Computed values

cubic perovskite BaTiO3 by PBEsol0 -> computed minimum direct band gap 3.864 eV [experiment: band gap = 3.41 eV (thermal gap from high-temperature equilibrium conductivity (above 600 C), conductivity minimum vs PO2)]
RbH8AlN4 in P4/n, no. 85 by PBEsol -> computed minimum direct band gap 3.240 eV
AsNbO4 in Pna2_1, no. 33, +2.4% strain applied along the [001] axis by GLLB-SC -> computed minimum direct band gap 4.815 eV
Ca2Pb in Fm-3m by GW (G₀W₀@PBEsol) -> computed minimum direct band gap 1.255 eV [experiment: Ca2Pb (Pnma): band gap = 0.46 eV (temperature dependence of resistivity)]
ordered Ge1.5Si1.5N4 in R-3m, no. 166, -2.4% strain applied along the [0001] axis by PBEsol -> computed minimum direct band gap 2.674 eV
YGe2NbO8 in I-4, no. 82, -2% strain applied along the [100] axis by PBEsol -> computed minimum direct band gap 3.024 eV
LiAsF6 in R-3, no. 148 by HSE06@PBE -> computed minimum direct band gap 7.441 eV
half-Heusler LiMgAs by HSE06@PBE -> computed minimum direct band gap 2.350 eV